First-principles data

At the PET-OMat-S (machine-learned potential) level, TaNb3As2P2 in Pmm2 shows a V/N of 17.0 Å3/atom.
At the GGA-PBE level, AlN₆Sc₂Y₃ in P3m1 (ε_biax = -3% in the (0001) plane) shows a V/N of 12.0 Å3/atom.
According to PET-OMAD-S (machine-learned potential), BiF₁₂K₂Sb in Cmmm (+1.5% [100] uniaxial strain) has a V/N of 17.7 Å3/atom.
At the GGA-PBE level, AsLi₂O₆Ta in R3 shows a V/N of 10.8 Å3/atom.
According to r2SCAN+D3(BJ), HgBr (mercurous bromide) in P6₃mc (remark: doubtful) has a V/N of 31.3 Å3/atom. Measurements on HgBr (I4/mmm) find a volume of 30.00 Å³/atom (diffraction).
According to MACE-MPA-0 (machine-learned potential), GeO₄Sn in F4̄3m has a V/N of 25.5 Å3/atom.
At the MS2 level, Ge₇Si in Cmm2 (ε_biax = -1% in the (001) plane) shows a V/N of 22.2 Å3/atom.
According to LDA, GaAl3Sb4 in P-4m2 has a V/N of 28.6 Å3/atom.